First-principles data

compound; space group; case; functional; remark; result; measured
Cu4Zn2Si2Se5S3; P1, triclinic; -; PBEsol; doubtful; "orientationally averaged electronic relative permittivity ε_r,∞ 8.773; static refractive index n(0) averaged over directions 2.962"; -
half-Heusler NbIrSn; -; -; PBEsol; doubtful; "orientationally averaged electronic relative permittivity ε_r,∞ 21.99; static refractive index n(0) averaged over directions 4.689"; -
NaHClF; Pmn2_1, orthorhombic; -; r2SCAN; -; "orientationally averaged electronic relative permittivity ε_r,∞ 2.146; static refractive index n(0) averaged over directions 1.465"; -
scheelite-type barium tungstate; I4_1/a, tetragonal; -; r2SCAN; -; "orientationally averaged electronic relative permittivity ε_r,∞ 3.267; static refractive index n(0) averaged over directions 1.808; refractive index difference n_e − n_o -0.001"; refractive index = 1.84
strontium calcium oxide (Sr4CaO5); I4/m, tetragonal; -; r²SCAN+D3(BJ); -; "orientationally averaged electronic relative permittivity ε_r,∞ 3.529; static refractive index n(0) averaged over directions 1.879; refractive index difference n_e − n_o -0.001"; -
Mg2Zn2STe2Se; Pm, monoclinic; -; LDA; doubtful; "orientationally averaged electronic relative permittivity ε_r,∞ 6.665; static refractive index n(0) averaged over directions 2.582"; -
magnesium zinc telluride (MgZn3Te4); Amm2, orthorhombic; -; r2SCAN; -; "orientationally averaged electronic relative permittivity ε_r,∞ 7.068; static refractive index n(0) averaged over directions 2.659"; -
CsTlTeSe4; Cm, monoclinic; -; PBEsol; doubtful; "orientationally averaged electronic relative permittivity ε_r,∞ 12.03; static refractive index n(0) averaged over directions 3.469"; -
lanthanum lutetium oxide (La5Lu3O12); Pm, monoclinic; -; PBEsol; -; "orientationally averaged electronic relative permittivity ε_r,∞ 5.139; static refractive index n(0) averaged over directions 2.267"; -
mercury lead selenide (HgPbSe2); Pmc2_1, orthorhombic; -; PBEsol; doubtful; "orientationally averaged electronic relative permittivity ε_r,∞ 9.885; static refractive index n(0) averaged over directions 3.144"; -
Y2VAsO8; I-4m2, tetragonal; -; LDA+U; -; "orientationally averaged electronic relative permittivity ε_r,∞ 3.969; static refractive index n(0) averaged over directions 1.992; refractive index difference n_e − n_o 0.174"; -
CsLaHgBr6; P312; at 1 GPa; LDA; -; "orientationally averaged electronic relative permittivity ε_r,∞ 3.609; static refractive index n(0) averaged over directions 1.900; refractive index difference n_e − n_o -0.135"; -